Calculated properties

Within DFT (r2SCAN), tetragonal KAgGa2S4 (No. 121) is found to have an average volume per atom of 23.8 Å³/atom.
tetragonal AgAlGeS4 (No. 82) was studied in RPA@r2SCAN, where its formation enthalpy equals -0.79 eV per atom.
monoclinic HgSn2ZnTe4 (No. 12) was studied in PET-OMat-S (machine-learned potential), where its average volume per atom equals 29.5 Å³/atom.
Within r2SCAN+rVV10, tetragonal NiPtAl2 (No. 123) (+1.6% uniaxial strain along [001]) is found to have a DOS within ~0.2 eV of EF of 0.426 states/eV per atom, an average Fermi velocity of 6.423 10⁵ m/s, an energy relative to the unstrained structure of 1.071 meV atom⁻¹ and a σ (uniaxial, tension positive) of 1.317 GPa.
TlSe-type In0.5Ga0.5Te was studied in MACE-MPA-0 (machine-learned potential), where its average volume per atom equals 31.4 Å³/atom.
triclinic AlInTeS5 (No. 1) was studied in DFT (PBEsol), where its Debye characteristic temperature from elastic data equals 215.7 K.
AgCd2GaSe4 (I-42m) was studied in DFT (PBEsol), where its calculated direct band gap equals 0.318 eV. Experiment gives AgCd2GaSe4 (Pmn21) a band gap of 1.7 eV (293 K, optical absorption edge).
Within WC, L12 Pt3Ga is found to have an average volume per atom of 14.9 Å³/atom. In the lab, Pt3Ga (P4/mbm) shows a volume of 14.76 Å³/atom (diffraction).
PtTe2 (Pnnm) was studied in WC, where its DOS within ~0.2 eV of EF equals 0.662 states/eV per atom.
hexagonal CaSn3O4 (No. 190) was studied in DFT (PBEsol), where its formation enthalpy equals -1.68 eV per atom.
tetragonal LaPt2Cd2 (No. 139) was studied in DFT (PBEsol), where its lowest optical-branch frequency at the BZ center (negative for an imaginary mode) equals 64.17 cm-1, its phonon resistivity ρph perpendicular to c at room temperature equals 21.99 μΩ cm, its c-axis ρe-ph at room temperature equals 17.98 μΩ cm, its λe-ph equals 0.412 and its mean free path of electrons at room temperature equals 7.663 nm.
Within DFT (r2SCAN), La2Mn2O3S2 (I4/mmm) (remark: not the ground state; without LO-TO splitting) is found to have a highest Γ-point phonon frequency of 491 cm-1.
Within DFT (PBEsol), orthorhombic Na2TaNbO6 (No. 44) (remark: doubtful) is found to have an orientationally averaged effective hole mass (harmonic average) of 1.638 m_0.
γ-indium(II) selenide (+2.25% shear strain between [1-100] and [11-20]) was studied in r2SCAN+D3(BJ), where its energy relative to the unstrained structure equals 1.116 meV atom⁻¹ and its shear stress τ equals 0.539 GPa.
tetragonal Sc4TiN4 (No. 87) was studied in OFR2 (remark: doubtful: it includes the strain energy of another functional's geometry), where its formation enthalpy equals -1.90 eV per atom.
Within HSE12, tetragonal V4RhAu3 (No. 139) (on the lattice of Ta4RhAu3) is found to have a net spin moment of 1.26 Bohr magnetons per atom.
Within DFT (PBEsol), tetragonal W2Al3 (No. 83) is found to have a calculated band-gap energy of 0.00 eV.
Within DD-RSH-CAM, HfS2 (P21/c) is found to have a calculated direct band gap of 2.044 eV.
rhombohedral ordered AlAs0.2Sb0.8 (No. 160) was studied in hybrid DFT (HSE06), where its CBM effective mass equals 0.15 m_0.
trigonal GaSi5 (No. 164) was studied in DFT (LDA), where its average volume per atom equals 14.7 Å³/atom.
Within HSE06+D3(BJ), trigonal GeAlSbSe (No. 156) is found to have a calculated direct band gap of 1.107 eV and an orientationally averaged effective hole mass (harmonic average) of 0.258 m_0.
monoclinic Hf2TaNbS4Se4 (No. 12) was studied in rVV10, where its DOS within ~0.4 eV of EF equals 0.442 states/eV per atom, its Hill-averaged shear modulus GH equals 26.70 GPa, its VRH-averaged elastic modulus E equals 65.89 GPa and its Hill-averaged Poisson ratio equals 0.234.
Within hybrid DFT (HSE06), tetragonal ordered Sn0.5Ge0.5Se2 (No. 112) is found to have a calculated band-gap energy of 1.23 eV.
Mg3ZnO4 (P-6m2) (+2% uniaxial strain along [11-20]) was studied in DFT (PBEsol) (remark: without LO-TO splitting), where its highest Γ-point phonon frequency equals 576 cm-1.
Within PBEsol+SOC, monoclinic Cr2AlC (chromium aluminium carbide) (No. 12) is found to have a net spin moment of 0.33 Bohr magnetons per atom.
trigonal TiSn3S6Te2 (No. 156) (-4.5% uniaxial strain along [11-20]) was studied in r2SCAN+D3(BJ) (remark: without LO-TO splitting), where its highest Γ-point phonon frequency equals 365 cm-1.
Mg2NCl (R-3m) was studied in AFQMC, where its cohesion energy equals 3.755 eV per atom.
trigonal Hf2S2SeTe (No. 156) (on the lattice of Ti2S2SeTe) was studied in vdW-DF3-opt1, where its DOS within ~0.2 eV of EF equals 0.275 states/eV per atom.
tetragonal Sr2CaInN3 (No. 123) was studied in SevenNet-l3i5 (machine-learned potential), where its formation enthalpy equals -0.43 eV per atom.
Within HSE12, cubic ScNbV4 (No. 216) (remark: doubtful: the average over energy may be far from the value at the Fermi level itself, and can even change the other way) is found to have a DOS within ~0.2 eV of EF of 1.105 states/eV per atom.
monoclinic ZnCdSn2P2As2 (No. 5) (+3% uniaxial strain along [001]) was studied in DFT (PBEsol), where its average volume per atom equals 25.2 Å³/atom.
rhombohedral ordered In0.5Ga0.5S (No. 160) (-2% biaxial strain in the (0001) plane) was studied in SevenNet-l3i5+D3(BJ) (machine-learned potential), where its energy relative to the unstrained structure equals 7.007 meV atom⁻¹ and its average in-plane stress (σxx + σyy)/2 (tensile > 0) equals -2.456 GPa.